Computed values

MnBaSb₂ (space group I4/mmm), -1.5% uniaxial strain along [110]
functional: DFT-HSE06
largest single-site spin moment (m_max): 4.332 μB
experiment: MnBaSb2 (I4/mmm): ordered moment 3.95 μB (for Mn, at 4 K, by neutron diffraction, on a single crystal)

W₃VS₈ (space group Imm2)
functional: WC
electronic DOS in a window of about ±0.4 eV centered on the Fermi energy: 0.233 states/eV per atom

δ-SnAu, -4.5% biaxial strain in the (11-20) plane
functional: PET-MAD-S 1.6 (machine-learned potential)
strain energy: 31.56 meV/atom
average in-plane stress (tensile positive): -5.391 GPa

MoTiN (space group I4̄m2), +2% uniaxial strain along [001]
functional: PET-MAD-S 1.6 (machine-learned potential)
cell volume per atom: 12.1 Å³/atom

Zn₃Mg₄O₇ (space group R3̄m), +0.75% uniaxial strain along [0001]
functional: DFT-PBEsol
⟨ε⊥⟩: -0.166 %

GdIn (space group Pm-3m)
functional: PBEsol+SOC
⟨vF⟩: 2.307 10⁵ m/s
largest single-site spin moment (m_max): 6.886 μB

Hg₃Sb (space group Pmm2), on the lattice of Ag3Sb
functional: DFT (LDA)
lowest ω_opt(Γ) (< 0 if imaginary): 46.95 cm⁻¹

rhombohedral barium titanium oxide
functional: DFT-PBEsol
calculated density: 6.051 g/cm^3
⟨dNN⟩: 2.058 Å
unit cell dimension a: 5.649 Å
lattice parameter c: 6.946 Å
minimum nearest-neighbour distance for Ti: 1.881 Å
experiment: a = 5.657, c = 6.957 Å (diffraction); BaTiO3 (tetragonal, P4mm): density 6.02 g/cm³ (calculated from crystal structure)

ScGeSbS₄ (space group Cmme)
functional: PET-OMat-S (machine-learned potential)
bulk modulus B0: 62 GPa

Pt₂Cu₃La (space group P6/mmm)
functional: DFT-r2SCAN
electronic DOS in a window of about ±0.2 eV centered on the Fermi energy: 0.273 states/eV per atom

Ga₃InAs₄ (space group Amm2), +4.5% biaxial strain in the (001) plane
functional: DFT (LDA)
cell volume per atom: 24.7 Å³/atom

Hf₂SSe₃ (space group P3̄m1), +1% biaxial strain in the (0001) plane
functional: PBE+D3(BJ)
calculated direct gap Eg,dir: 1.232 eV
experiment: unstrained Hf2SSe3 (alloy, P-3m1): band gap 1.35 eV (300 K, optical absorption edge)